{"compound": "ordered Mg₀.₂₅Cd₀.₇₅S", "space_group": "Pmm2, orthorhombic", "method": "r2SCAN+SOC", "cell volume per atom [Å^3/atom]": 24.6}
{"compound": "anti-NiAs-type MoH", "method": "DFT-PBEsol", "cell volume per atom [Å^3/atom]": 8.6}
{"compound": "IrSb", "space_group": "P6₃/mmc, hexagonal", "system": "+3.6% [1-100] uniaxial strain", "method": "DFT-PBEsol", "cell volume per atom [Å^3/atom]": 19.5}
{"compound": "YInSc₂Te₂", "space_group": "P4mm, tetragonal", "method": "PET-OMat-S (machine-learned potential)", "cell volume per atom [Å^3/atom]": 26.8}
{"compound": "TiSn2Se6", "space_group": "C2/m", "method": "rVV10", "cell volume per atom [Å^3/atom]": 25.7}
{"compound": "V₂Ni", "space_group": "Fmmm, orthorhombic", "system": "under biaxial strain of -1% in the (010) plane", "method": "r2SCAN-L", "cell volume per atom [Å^3/atom]": 12.2}
{"compound": "Ni₆InSb", "space_group": "P-6m2, hexagonal", "method": "hybrid DFT (HSE06)", "cell volume per atom [Å^3/atom]": 12.5}
{"compound": "Zr₂AgZn₆", "space_group": "P6/mmm, hexagonal", "method": "DFT-PBEsol", "cell volume per atom [Å^3/atom]": 16.0}
{"compound": "ordered Sn₀.₂₅Si₀.₇₅", "space_group": "P-4m2, tetragonal", "system": "under 1 GPa pressure", "method": "vdW-DF-C09", "cell volume per atom [Å^3/atom]": 23.5}
{"compound": "AuPt", "space_group": "Pmmn, orthorhombic", "method": "hybrid DFT (HSE06)", "cell volume per atom [Å^3/atom]": 16.3}
{"compound": "CaAl₂La", "space_group": "Fm-3m, cubic", "method": "r2SCAN+D4", "cell volume per atom [Å^3/atom]": 26.4}
{"compound": "ZrAg₃", "space_group": "P6₃/mmc, hexagonal", "method": "hybrid DFT (HSE06)", "cell volume per atom [Å^3/atom]": 18.9}
{"compound": "Zr3Sn2S5Se5", "space_group": "P3m1", "method": "rVV10", "cell volume per atom [Å^3/atom]": 24.9}
{"compound": "MnP-type NiSi", "space_group": "Pnma", "expt.": "volume = 12.09 Å³/atom (diffraction)", "method": "DFT-PBEsol", "cell volume per atom [Å^3/atom]": 11.8}
{"compound": "CdSiBi₂", "space_group": "I-42d, tetragonal", "method": "DFT (LDA)", "cell volume per atom [Å^3/atom]": 31.9}
{"compound": "BaCu₃Si", "space_group": "R3m, rhombohedral", "method": "HSE12s", "cell volume per atom [Å^3/atom]": 20.1}
{"compound": "AlB2-type niobium diboride", "space_group": "P6/mmm, hexagonal", "system": "under biaxial strain of -0.8% in the (10-10) plane", "method": "hybrid DFT (HSE06)", "cell volume per atom [Å^3/atom]": 9.0}
{"compound": "Ca₅Ga", "space_group": "P4/mmm, tetragonal", "method": "AM05", "cell volume per atom [Å^3/atom]": 35.1}
{"compound": "TiZrIn", "space_group": "P6₃/mmc, hexagonal", "method": "hybrid DFT (HSE06)", "cell volume per atom [Å^3/atom]": 20.2}
{"compound": "ordered In₀.₄Al₀.₆N", "space_group": "R-3m, rhombohedral", "system": "under 7.5 GPa pressure", "method": "PET-OMat-S (machine-learned potential)", "cell volume per atom [Å^3/atom]": 9.9}
{"compound": "RbLiCdS₂", "space_group": "I-4m2, tetragonal", "method": "PET-MAD-S 1.6+D3(BJ) (machine-learned potential)", "cell volume per atom [Å^3/atom]": 23.7}
{"compound": "wurtzite magnesium telluride", "system": "-2% [11-20] uniaxial strain", "expt.": "unstrained MgTe (P63mc): volume = 33.00 Å³/atom (diffraction)", "method": "DFT-PBEsol", "cell volume per atom [Å^3/atom]": 33.2}
{"compound": "Ga4AlN4As", "space_group": "I-4m2", "system": "at 10 GPa", "method": "DFT-PBEsol", "cell volume per atom [Å^3/atom]": 12.3}
{"compound": "SnPtS₂SeTe", "space_group": "P1, triclinic", "method": "r2SCAN+D3(BJ)", "cell volume per atom [Å^3/atom]": 23.9}
{"compound": "V₃Ni₂", "space_group": "I4/mmm, tetragonal", "system": "+2% [001] uniaxial strain", "method": "BLYP", "cell volume per atom [Å^3/atom]": 12.8}
{"compound": "Mg₄PbSiO₈", "space_group": "P3m1, trigonal", "method": "PET-OMAD-S+D3(BJ) (machine-learned potential)", "cell volume per atom [Å^3/atom]": 11.3}
{"compound": "MgZn3O4", "space_group": "R-3m", "system": "at 2 GPa", "method": "DFT (LDA)", "cell volume per atom [Å^3/atom]": 9.1}
{"compound": "Sr2SnO3Se", "space_group": "Ama2", "method": "DFT (r2SCAN)", "cell volume per atom [Å^3/atom]": 20.6}
{"compound": "MgCd3Te4", "space_group": "I-42m", "method": "DFT-PBEsol", "cell volume per atom [Å^3/atom]": 34.0}
{"compound": "CsCl-type InLa", "space_group": "Pm-3m, cubic", "method": "AM05", "cell volume per atom [Å^3/atom]": 30.1}
{"compound": "Nb₂Pd", "space_group": "Fmmm, orthorhombic", "system": "under biaxial strain of -1% in the (100) plane", "method": "HSE12s", "cell volume per atom [Å^3/atom]": 16.5}
{"compound": "ordered NaCl₀.₅I₀.₅", "space_group": "I-42d, tetragonal", "method": "DFT-PBEsol", "cell volume per atom [Å^3/atom]": 35.8}